Calculated properties

r²SCANh gives monoclinic Ge$_{11}$N$_{16}$Zr (Pm, #6) a formation energy of -0.27 eV per atom.

r²SCAN+rVV10 predicts that Sr8As5Te (I-4) has a formation energy of -1.45 eV per atom.

r2SCAN gives monoclinic AuNa$_{5}$O$_{3}$ (C2/m, #12) a formation energy of -1.23 eV per atom.

r2SCAN gives TiRh2Sn2 (P-3m1) a formation energy of -0.60 eV per atom.

r2SCAN predicts that tetragonal FGd$_{4}$Na$_{5}$O$_{16}$Si$_{4}$ (I$\bar{4}$, #82) has a formation energy of -3.15 eV per atom.

r²SCAN+rVV10 predicts that orthorhombic CoTe$_{2}$ has a formation energy of -0.19 eV per atom. Experiment gives it a formation enthalpy of -19.5 kcal/mol, or -0.282 eV/atom (measured at 603-723 K, corrected to 298 K with estimated heat capacity change, emf cell).

r²SCAN+D4 gives Bi2AlS4Br (C2/m) a formation energy of -0.76 eV per atom.

r²SCAN+rVV10 predicts that Pr3GeCl3 (I4132) has a formation energy of -1.97 eV per atom.

r2SCAN predicts that bixbyite In2O3 (Ia-3) (no spin) has a formation energy of -1.85 eV per atom. Measurements on In2O3 (Ia-3) find a formation enthalpy of -925.8 kJ/mol, or -1.919 eV/atom (298 K, Kubaschewski thermochemical tables).

r²SCAN+rVV10 predicts that α-TiNBr (Pmmn) has a formation energy of -1.64 eV per atom.

r2SCAN predicts that rhombohedral Ag$_{17}$Pt$_{9}$Sb (R3m, #160) has a formation energy of -0.05 eV per atom.

r²SCAN+rVV10 predicts that orthorhombic BiGaSe (Pnma, #62) has a formation energy of -0.41 eV per atom.

r²SCAN+rVV10 predicts that K2Zn3S4 (Ibam) has a formation energy of -1.15 eV per atom.

r2SCAN predicts that hexagonal LaMnNi$_{4}$ (P$\bar{6}$m2, #187) has a formation energy of -0.23 eV per atom. Experimentally, LaMnNi4 (P6/mmm) has a formation enthalpy of -133.9 kJ/mol (298 K).

r²SCAN0 predicts that Ba24MnSi7O40 (I-4m2) has a formation energy of -3.11 eV per atom.

r2SCAN predicts that Zr3V(P2O7)4 (P1) has a formation energy of -2.73 eV per atom.

r2SCAN gives Li4Ag3 (Immm) a formation energy of -0.15 eV per atom.

r2SCAN gives Cu3PS4 (P-43m) (no spin) a formation energy of -0.15 eV per atom.

r²SCAN+D4 predicts that triclinic Ag$_{3}$CuF$_{48}$Ta$_{8}$ (P$\bar{1}$, #2) has a formation energy of -3.10 eV per atom.

r²SCAN+rVV10 gives monoclinic F$_{8}$OSb$_{2}$ (P2/c, #13) a formation energy of -2.26 eV per atom.

r2SCAN predicts that cubic Rh$_{31}$Ta (Pm$\bar{3}$m, #221) has a formation energy of -0.07 eV per atom.

r2SCAN predicts that orthorhombic Mn$_{2}$O$_{5}$Sr$_{2}$ (Pbam, #55) has a formation energy of -2.64 eV per atom.

r2SCAN gives TiMn2Al5 (P4/mmm) a formation energy of -0.26 eV per atom.

r²SCAN+rVV10 gives monoclinic Cs$_{2}$P$_{4}$SnZn$_{3}$ (Cm, #8) a formation energy of -0.43 eV per atom.

r2SCAN gives trigonal Ca$_{5}$O$_{15}$Ta$_{4}$ (P$\bar{3}$c1, #165) a formation energy of -3.33 eV per atom.

HSE06+D3 predicts that monoclinic O$_{32}$Se$_{15}$Si (Cm, #8) has a formation energy of -0.75 eV per atom.

r2SCAN predicts that orthorhombic BiSi$_{11}$Y$_{20}$ (Amm2, #38) has a formation energy of -0.79 eV per atom.

r2SCAN gives monoclinic N$_{6}$UY$_{5}$ (C2/m, #12) a formation energy of -1.91 eV per atom.

r²SCAN+rVV10 gives monoclinic Ga$_{15}$Ge$_{4}$RhSb$_{8}$Te$_{4}$ (Cm, #8) a formation energy of -0.18 eV per atom.

r2SCAN gives Lu3Ni8Al (P63/mmc) a formation energy of -0.47 eV per atom.

r2SCAN predicts that tetragonal C$_{2}$NTi$_{6}$ (P4$_{2}$/mnm, #136) has a formation energy of -0.99 eV per atom.

r2SCAN gives GdAu (Pm-3m) a formation energy of -0.84 eV per atom.